First-principles data

r2SCAN+SOC predicts that Hf substituting for Lu in LuPt2Si2 in P4/nmm (1 in 8) has a density of states within about 0.4 eV of the Fermi level of 0.419 states/eV per atom. PBEsol gives hcp Co a density of states within about 0.4 eV of the Fermi level of 1.000 states/eV per atom, a spin polarisation near the Fermi level of -43.17 % and a largest spin moment on one atom of 1.622 μB. When it is measured, the ordered moment is 1.71 μB (powder, for Co). BEEF-vdW gives rhombohedral Co3Fe3Ni2 in R-3m a density of states within about 0.4 eV of the Fermi level of 1.144 states/eV per atom, a spin polarisation near the Fermi level of -62.45 % and a largest spin moment on one atom of 2.564 μB. PBEsol predicts that neutral antisite Ni on the In sublattice in orthorhombic AuInNiPd in Pmmm (32-atom cell) has a density of states within about 0.4 eV of the Fermi level of 0.719 states/eV per atom, a spin polarisation near the Fermi level of -15.28 %, a net spin moment of the cell of 1.284 μB and a largest spin moment on one atom of 0.666 μB. AM05 gives hexagonal Cu2LaNi3 in P6/mmm a density of states within about 0.4 eV of the Fermi level of 0.722 states/eV per atom. r2SCAN gives Pt3Cu4 in R3 a density of states within about 0.4 eV of the Fermi level of 0.652 states/eV per atom. SG4 predicts that monoclinic C7Nb2Si3Ti2 in Cm has a density of states within about 0.4 eV of the Fermi level of 0.295 states/eV per atom. WC gives a substitutional Hf impurity at the vanadium site in C15 TaV2 (1 in 16) a density of states within about 0.4 eV of the Fermi level of 1.269 states/eV per atom. HSE06+D3(BJ) predicts that a neutral Se monovacancy (next to 2 Hf and 1 Sn) in monoclinic Hf2Se10Sn2Ta in C2/m (45-atom cell) (remark: doubtful: the cells may differ in a second way, such as a distortion that only some of them made, so their differences needn't come from the stated change) has a density of states within about 0.4 eV of the Fermi level of 0.159 states/eV per atom. LDA predicts that a substitutional Ga impurity at the Pd site in A15 PdV3 (25% Ga) has a density of states within about 0.4 eV of the Fermi level of 1.166 states/eV per atom. r2SCAN gives As substituting for Ge (9-fold site) in WCoGe in P31m (1 in 9) a density of states within about 0.4 eV of the Fermi level of 0.652 states/eV per atom, a spin polarisation near the Fermi level of -27.07 %, a net spin moment of the cell of 13.02 μB and a largest spin moment on one atom of 1.141 μB. HSE06 predicts that Mg substituting for Ti (6-fold site) in Ti2Co in Fd-3m (1 in 16) has a density of states within about 0.4 eV of the Fermi level of 0.700 states/eV per atom. r2SCAN+SOC gives monoclinic Au2Pt7Sr3 in C2/m a density of states within about 0.4 eV of the Fermi level of 0.504 states/eV per atom. PBEsol gives Sn substituting for Co in CoNb3S6 in P6322 (1 in 4) a density of states within about 0.4 eV of the Fermi level of 0.432 states/eV per atom. AM05 gives a substitutional Tl impurity at the Al site in trigonal AlCo2Si2 in P-3m1 (1 in 6) a density of states within about 0.4 eV of the Fermi level of 0.344 states/eV per atom. r2SCAN gives In substituting for Sn (4-fold site) in LaAg2Sn2 in P4/nmm (25% In) a density of states within about 0.4 eV of the Fermi level of 0.371 states/eV per atom. HSE06 predicts that a neutral Sr monovacancy in rhombohedral Ga4IrRu2Sr in R-3m (32-atom cell) has a density of states within about 0.4 eV of the Fermi level of 0.439 states/eV per atom. HSE06 predicts that a substitutional Sb impurity at the Bi site in trigonal Bi3Pt2Te in P-3 (1 in 18) has a density of states within about 0.4 eV of the Fermi level of 0.381 states/eV per atom. LDA gives a substitutional Sb impurity at the Nb site in CuAu-type IrNb (1 in 16) a density of states within about 0.4 eV of the Fermi level of 0.785 states/eV per atom. PBEsol gives tetragonal NiPt2Zn in P4/mmm a density of states within about 0.4 eV of the Fermi level of 0.942 states/eV per atom. r2SCAN+rVV10 gives a substitutional Ag impurity at the Ru site in tetragonal Al3Ru2 in I4/mmm (1 in 10) a density of states within about 0.4 eV of the Fermi level of 0.226 states/eV per atom. HSE06 predicts that a substitutional Ir impurity at the Pt site (site 5 of 6) in monoclinic Pd4Pt6Si5 in C2 (1 in 12) has a density of states within about 0.4 eV of the Fermi level of 0.294 states/eV per atom. r2SCAN predicts that a substitutional Pb impurity at the Si site (4-fold site) in monoclinic CaNiSi2 in C2/c (1 in 16) has a density of states within about 0.4 eV of the Fermi level of 0.394 states/eV per atom. r2SCAN+rVV10 gives a substitutional Cr impurity at the Ir site in Cu3Au-type Ir3Nb (1 in 24) a density of states within about 0.4 eV of the Fermi level of 0.392 states/eV per atom, a spin polarisation near the Fermi level of -2.13 %, a net spin moment of the cell of 2.649 μB and a largest spin moment on one atom of 2.735 μB.